- ScTiCo2 (space group P4/mmm): HSE (remark: doubtful) calculated band gap 0.00 eV
- tetragonal scheelite LuNbO4, biaxial ε_∥ = +2.4%, (001) plane: HSE calculated band gap 5.39 eV
- monoclinic Cu2GeS3 (space group Cc), +3.38% shear strain between [001] and [010]: r²SCAN0 calculated band gap 2.24 eV; vs experiment: unstrained Cu2GeS3 (Cc): band gap 1.65 eV (powder, 295 K, quantum-efficiency edge)
- MgHg2Zn3S6 (space group Pmm2), at a pressure of 2 GPa: GW (G0W0@HSE06) calculated band gap 2.42 eV
- SrCaFeGeO6 (space group P4/nmm): PBEsol+DMFT calculated band gap 0.00 eV
- Pt2AuCu2Pd3 (space group C2/m), +2.4% uniaxial strain parallel to [010]: r²SCAN calculated band gap 0.00 eV
- Ge2N2O (space group Cmc2_1), -1% uniaxial strain parallel to [010]: PBE0@PBE calculated band gap 5.03 eV
- InGa2Sb3As6 (space group P3m1): r²SCAN+D4 calculated band gap 0.00 eV
- TiPt2Al (space group P4/mmm), -2% biaxial strain in the (001) plane: HSE calculated band gap 0.00 eV
- YAuSTe (space group R-3m), lattice fixed to that of LaAuSTe: HSE06+D3(BJ) (remark: doubtful) calculated band gap 0.26 eV
- Ga2SeTe2 (space group Imm2): WC calculated band gap 0.98 eV; vs experiment: Ga2SeTe2 (defect zincblende, vacancies without long-range order, F-43m): band gap 1.27 eV (optical transmission and reflectance)
- Ba2TiGeO6 (space group P4/mmm), lattice fixed to that of Ba2ZrGeO6: evGW0@PBEsol calculated band gap 3.36 eV